Calculations on pyrite iron disulphide in Pa-3 with revPBE+D3 yield a static dielectric constant of 25.8. When it is measured, the static permittivity is 24.11.
Calculations on monoclinic nickel(II) tungstate with PBE yield a static dielectric constant of 20.1. As measured, it has a static permittivity of 13.3 (wolframite, ceramic, at microwave frequency).
Calculations on cubic BaSnO3 in Pm-3m with B3LYP yield a static dielectric constant of 21.1. When it is measured, the static permittivity is 18 (298 K, at 2.5 MHz).
With revPBE+D3, we obtain for zinc-blende boron arsenide a static dielectric constant of 9.8.
Calculations on PbF2 in Fm-3m with RPBE yield a static dielectric constant of 59.8. When it is measured, the static permittivity is 29.3 (cubic, temperature doubtful, printed as about 20 K).
With PBE0, we obtain for wolframite-type magnesium tungsten oxide a static dielectric constant of 13.5. As measured, it has a static permittivity of 18 (298 K, eps22 component, 5-500 kHz).
Calculations on NaBa4Sb3O12 in Im-3m with HSEsol yield a static dielectric constant of 23.3. Measurements on NaBa4Sb3O12 (Im-3m) find a static permittivity of 14.8 (cubic, at 1 MHz).
Calculations on triclinic thallium antimony sulfide with PBEsol yield a static dielectric constant of 45.8. In the lab, it shows a static permittivity of 11.891 (300 K).
Calculations on Ba2ZnSi2O7 in C2/c with r2SCAN yield a static dielectric constant of 9.0. Experiment gives Ba2ZnSi2O7 (C2/c) a static permittivity of 7.5 (ceramic, at microwave frequency).
With HSE06, we obtain for rock-salt barium selenide in Fm-3m a static dielectric constant of 12.5. In the lab, it shows a static permittivity of 10.7.
With LDA, we obtain for scheelite-type BaMoO4 in I41/a a static dielectric constant of 9.7. Measurements on it find a static permittivity of 8.6 (polycrystal, microwave dielectric measurement).
With r2SCAN, we obtain for corundum-type Mg4Nb2O9 a static dielectric constant of 13.0. Experimentally, it has a static permittivity of 11 (ceramic, at microwave frequency).
Calculations on zinc chromite (ZnCr2O4) in Fd-3m with r²SCAN+D3, with HSE06's ε∞ yield a static dielectric constant of 9.2.
Calculations on barium magnesium niobate (Ba3MgNb2O9) in P-3m1 with r²SCAN0 yield a static dielectric constant of 34.7. In the lab, it shows a static permittivity of 32 (complex perovskite, ceramic, microwave frequency).
Calculations on phenakite (beryllium silicate) with B3LYP yield a static dielectric constant of 6.0. Experiment gives it a static permittivity of 6.21 (phenacite, single crystal, at 1 MHz, average over directions, two-terminal with edge corrections).
Calculations on rock-salt rubidium fluoride with LDA yield a static dielectric constant of 6.2. Experimentally, RbF (Fm-3m) has a static permittivity of 6.5 (NaCl structure, 300 K).